Calculations on TiNbCP (space group P4/mmm, no. 123) with r2SCAN+D3(BJ) yield a volume per atom of 13.1 Å^3/atom.

With GGA-PBEsol, we obtain for cubic cadmium selenide (space group F-43m, no. 216) a volume per atom of 28.2 Å^3/atom. In the lab, CdSe (P63mc) shows a volume of 28.05 Å³/atom (diffraction).

Calculations on BN (space group P-6m2) with optB88-vdW yield a volume per atom of 8.9 Å^3/atom. In experiments on BN (F-43m), the volume is 5.91 Å³/atom (diffraction).

With PET-OMat-S (machine-learned potential), we obtain for A15 Mo3Ga (space group Pm-3n) a volume per atom of 15.2 Å^3/atom. As measured, it has a volume of 15.05 Å³/atom (45 K, diffraction).